How well do first-principles methods describe CaWO4 (I41/a)?

Volume. Calculations give 12.99 Å³/atom with DFT-r2SCAN, 13.25 Å³/atom with rVV10, 13.06 Å³/atom with revTPSS, 12.87 Å³/atom with SCAN+rVV10, 12.64 Å³/atom with HSEsol, 13.16 Å³/atom with DFT-HSE06, 12.94 Å³/atom with r²SCANh, 12.86 Å³/atom with vdW-DF-cx, 12.81 Å³/atom with r²SCAN+D3(BJ), 13.13 Å³/atom with PBE0, 12.93 Å³/atom with HISS, 12.77 Å³/atom with r²SCAN+rVV10, 13.51 Å³/atom with DFT-PBE and 12.18 Å³/atom with DFT (LDA). In the lab it is 13.04 Å³/atom (298 K, diffraction), 13.02 Å³/atom (298 K, diffraction) and 13.03 Å³/atom (diffraction).

Lattice constant a. Calculations give 5.242 Å with r²SCAN+D4, 5.331 Å with BEEF-vdW, 5.255 Å with optB88-vdW, 5.152 Å with DFT (LDA), 5.222 Å with r²SCAN0, 5.234 Å with DFT-PBEsol, 5.258 Å with DFT-r2SCAN, 5.221 Å with r²SCAN+D3, 5.367 Å with revPBE, 5.353 Å with vdW-DF2, 5.247 Å with rev-vdW-DF2, 5.204 Å with HSEsol, 5.308 Å with B3LYP and 5.263 Å with DFT-HSE06. In the lab it is 5.257 Å (scheelite), 5.243 Å (scheelite), 5.242 Å (scheelite, 298 K, X-ray diffraction) and 5.24 Å (scheelite, 298 K, recovered after high-pressure laser heating, powder XRD).

Longitudinal speed of sound. Calculations give 4.17 km/s with RPBE, 4.66 km/s with vdW-DF2, 4.75 km/s with r²SCAN+D3, 4.54 km/s with PBE+D3, 4.38 km/s with PET-OMAD-S (machine-learned potential), 4.4 km/s with BLYP, 4.59 km/s with rev-vdW-DF2, 4.39 km/s with BEEF-vdW, 4.72 km/s with DFT-r2SCAN, 4.6 km/s with optB86b-vdW, 4.42 km/s with DFT-PBE, 4.394 km/s with DFT-PBEsol, 4.45 km/s with revTPSS and 4.7 km/s with r²SCAN, from the elastic constants. In the lab it is 4.553 km/s (tetragonal, 295 K, Hill average of single-crystal elastic constants).